r2SCAN meta-GGA gives rhombohedral KRhF₆ (space group R-3, No. 148) a B0 of 20 GPa.
r²SCAN+rVV10 predicts that triclinic C₈H₁₀BLiO₁₀ (space group P-1, No. 2) has a C24 of 0.2 GPa, a C25 of -0.3 GPa, a C26 of -1.5 GPa, a C34 of 1.5 GPa, a C35 of 0.4 GPa and a C36 of 2.5 GPa.
r2SCAN meta-GGA gives orthorhombic BaCa₅Mg₆ (space group Cmmm, No. 65) a density of states at the Fermi level of 0.84 per eV per atom.
r²SCAN+rVV10 predicts that AmBr2F (space group Cm) has an in-plane me* of 15 mₑ, an electron DOS effective mass of 9.9 mₑ, a NC (300 K) of 7.8e+20 per cm³, a splitting between the lowest CB and the next like-spin CB of 0.00 eV, a hole effective mass mh* of 14 mₑ and an in-plane hole mass of 9.7 mₑ.
r²SCAN+rVV10 gives recoil-free γ-ray resonance absorption by antimony-121 in orthorhombic Sr₂Bi₄Sb (space group Fmmm, No. 69) a Sb isomer shift δ (vs. InSb) of -2.62 mm/s, an electric quadrupole interaction parameter eQV_zz for antimony of -10.15 mm/s, an electric field gradient (EFG) Vzz at antimony nuclei of 23.2 ×10²¹ V/m² and an asymmetry parameter η of the Sb EFG tensor of 0.05.
r2SCAN meta-GGA gives jamesonite Pb₄FeSb₆S₁₄ an atomic volume of 25.0 Å³/atom. When it is measured, the volume is 24.14 Å³/atom (diffraction).
r2SCAN meta-GGA gives orthorhombic SrRhIn₂Al₂ (space group Pmma, No. 51) a Bader partial charge averaged over Sr sites of 1.31 e, a Bader partial charge averaged over Rh sites of -2.99 e, a Bader partial charge averaged over In sites of -0.35 e and a Bader partial charge averaged over Al sites of 1.19 e.
r2SCAN meta-GGA gives orthorhombic Na₂NiSe₂ (space group Cmc2₁, No. 36) an average Bader volume per Na atom of 9.9 Å^3, an average Bader volume per Ni atom of 17.0 Å^3 and an average Bader volume per Se atom of 34.6 Å^3.